r²SCAN+rVV10 gives monoclinic silver bismuth bromide (AgBiBr₄) (P2/m) a net spin moment of 0.0 μ_B/atom.

r²SCAN gives the (111) cubic Cs₂LiSbCl₆ surface (Fm3̄m) a γ_surf of 0.1 J m⁻².

GGA-PBEsol predicts that cubic Fe₅Co₃ intermetallic (Im3̄m) (along: 1 0 0) has an ideal tensile strength of 13.1 GPa and a tensile strain at maximum stress of 12 %.

r²SCAN with spin-orbit coupling in second variation predicts that rhombohedral MnAl₅ intermetallic (R3̄c) has a r2SCAN m_orb at the site with the largest local moment of 0.010 μ_B.

HSE gives orthorhombic iron dititanate (FeTi₂O₅) (Cmcm) a Young's modulus calculated with HSE06 of 182 GPa, a modulus of rigidity from HSE06 of 68 GPa and a bulk modulus of 189.6 GPa.

HSE predicts that tetragonal strontium gallium tantalate (Sr₂GaTaO₆) (I4/m) has a calculated band gap of 5.7 eV.

r²SCAN+rVV10 predicts that hexagonal antiperovskite Ba₃SbN has a bulk modulus of 31 GPa.

HSE predicts that orthorhombic SrSiN₂ (Cmce) has a calculated minimum direct band gap of 3.94 eV and a calculated band gap with SOC of 3.81 eV. In experiments on SrSiN2 (P21/c), the band gap is 4.2 eV (powder, diffuse reflectance) and the optical gap is 4.2 eV (roughly, at an unstated temperature).

r²SCAN predicts that the (010) surface plane of orthorhombic zirconium molybdenum oxide (ZrMoO₄) (Cmmm) has a vacuum work function of 5.1 eV.

the RPA on the volume (on PBEsol's orbitals) gives Na2Zn2O3 (P43212) a V0 (RPA) of 12.88 Å^3/atom. When Na2Zn2O3 (P21/c) is measured, the volume is 12.91 Å³/atom (diffraction).

diffusion Monte Carlo on cohesion (with LDA's fixed nodes, against r²SCAN+rVV10) gives orthorhombic (SeOF₃)(AsF₆) (Pnma) a diffusion Monte Carlo correction to the cohesive energy of -0.05 eV/atom.

r²SCAN gives monoclinic Hf₂₀Si₁₂B (P2/m) a net spin moment of 0.0 μ_B/atom.